AlNbO4 (space group F-43m), at 6 GPa by r2SCAN meta-GGA (remark: without LO-TO splitting) -> highest-frequency Γ mode without LO–TO splitting 1122 cm^-1
SiSe₂ (space group Ibam), pressure: 8 GPa by r²SCAN+D3(BJ) (remark: without LO-TO splitting) -> highest-frequency Γ mode without LO–TO splitting 527 cm^-1; vs experiment: SiSe2 (bulk chain structure of edge-sharing tetrahedra, Ibam) at ambient pressure: highest zone-centre phonon = 515 cm⁻¹ (Raman)